Q: What does r²SCAN give for NaReF8 (P4/nmm)?
A: The volume is 12.1 Å³ per atom.

Q: What does r²SCAN give for Co2SrZn3 (P6/mmm, #191)?
A: The volume is 17.1 Å³ per atom.

In the lab, H5IO6 (P21/c) shows a volume of 9.30 Å³/atom (diffraction).
Q: What does r2SCAN+rVV10 give for H5IO6 (P21/c)?
A: The volume is 8.9 Å³ per atom.

Q: What does r²SCAN give for Ta2IrAl3 (P63/mmc)?
A: The volume is 15.2 Å³ per atom.

Q: What does r²SCAN give for Co3Ni3Si2 (R3m, #160)?
A: The volume is 10.6 Å³ per atom.

Q: What does r²SCAN give for Ba7Cu3H17 (P31c, #159)?
A: The volume is 16.6 Å³ per atom.

When F3O4PSn3 (R3) is measured, the volume is 17.34 Å³/atom (diffraction).
Q: What does r²SCAN give for F3O4PSn3 (R3, #146)?
A: The volume is 17.4 Å³ per atom.

Q: What does r²SCAN give for La8AuSn2 (C2/m)?
A: The volume is 33.3 Å³ per atom.

Q: What does r²SCAN give for CePr3Pm2N6 (C2/m)?
A: The volume is 16.9 Å³ per atom.

Q: What does r²SCAN give for Au2CaF8 (Pnnm, #58)?
A: The volume is 15.6 Å³ per atom.

Q: What does r2SCAN+rVV10 give for K2S6Tb2Zr (C2/m, #12)?
A: The volume is 26.7 Å³ per atom.

Q: What does r²SCAN give for BaCu4O4 (P4/nbm, #125)?
A: The volume is 14.8 Å³ per atom.